r²SCAN gives trigonal SmZn3N3 (space group P3m1) a volume per atom of 14.2 Å³ per atom.

r²SCAN gives triclinic Rb5Nb4VO15 (space group P1) a net spin moment of 0.00 Bohr magnetons per atom.

PBE predicts that hexagonal CsNiCl3 (space group P6_3/mmc) has a crystal density of 3.52 g/cc, an energy above the convex hull of competing phases of -41 meV per atom and an atomisation energy per atom of 3.21 eV atom⁻¹.

r²SCAN predicts that LiCaAu2P2 (space group P-3m1) has a formation energy from the elements of -0.71 eV atom⁻¹.

r²SCAN predicts that orthorhombic LaCo2SbN (space group Cmcm) has a maximum atomic magnetic moment μ_max of 1.20 Bohr magnetons, a magnetisation μ0M of 0.00 T, a Fermi-level spin polarization magnitude of 0.0 % and an energy of the lowest non-ferromagnetic order relative to the ferromagnetic state of -14 meV per magnetic atom.

r²SCAN with independent particles and HSE06's gap, at 589 nm predicts that scheelite-type LiBiF4 (gap: HSE06, wavelength: 589, thickness: 500) has a real part of the refractive index at 589 nm (provided the direct gap exceeds the photon energy) of 1.71 and a birefringence at 589 nm (if below the direct band gap) of 0.021.

r²SCAN+U fit to orders, mean field gives Lu2NiMnO6 (space group P21/c) (transition: Curie) a mean-field estimate of the Curie point from Jij fitted to spin-configuration energies of 126 K.

PBE predicts that tetragonal MgTiNi2Sb2 (space group I-42d) has a theoretical band-gap energy of 0.36 eV. In the lab, MgTiNi2Sb2 (alloy, F-43m) shows a band gap of 0.22 eV (thermal activation of electrical conductivity).